DFT results

[r²SCAN+rVV10] orthorhombic YNiIn2 (Cmcm): V/N = 20 Å³/atom [expt.: volume = 20.52 Å³/atom (diffraction)]
[MACE-MPA-0 (machine-learned potential)] YIrZn4 (F-43m), neutral Zn-on-Ir antisite, 24-atom cell, from the pure elements: defect formation enthalpy ΔHf = 1.9 eV
[PET-OMat-S (machine-learned potential)] cubic Nb6WRh (Pm-3), Mn_W, site fraction 1/4: substitution energy E_sub = -0.1 eV
[PBEsol] MgLa3Al2 (P-3m1): DOS near EF (about ±0.4 eV) = 0.741 states/eV per atom, isotropic shear modulus μ (Hill approximation) = 27.29 GPa, Hill-averaged Young's modulus = 68.43 GPa, elastic stiffness c11 = 95.64 GPa, elastic stiffness c12 = 28.70 GPa, elastic stiffness c13 = 15.22 GPa
[PBEsol] K2HgTe2 (C2/m), (010) surface, 3.5 Å film: calculated minimum direct energy gap = 1.771 eV
[HSE06] monoclinic La3YNi4O10 (Pm): elastic-constant Debye temperature TD = 432.8 K
[r2SCAN] Ta7MoSi4 (Imma), far pair: DOS near EF (about ±0.4 eV) = 0.581 states/eV per atom, pair interaction energy E_int (negative values indicate attraction) = 0.001 eV
[PBEsol] cubic Tl2GeF6(110) surface (Fm-3m), 9.0 Å thick film: surface energy γ = 0.1 J m-2
[PBEsol] MoSi2-type Ti2Pd (I4/mmm), Pt substituting for Pd, 11.1% Pt: DOS near EF (about ±0.4 eV) = 0.757 states/eV per atom
[r²SCAN+rVV10] RuBr3 (P63/mcm), neutral Cu interstitial, 24-atom cell, Ru-rich: defect formation enthalpy ΔHf = 0.1 eV
[SevenNet-l3i5 (machine-learned potential)] rhombohedral Ga2NP (R3m), Si_Ga (next to 4 N), site fraction 1/16: substitution energy E_sub = -0.6 eV
[HSE06] BeCu3Se2Te2 (C2) (remark: doubtful: it includes the strain energy of another functional's geometry): E_f = -0.2 eV per atom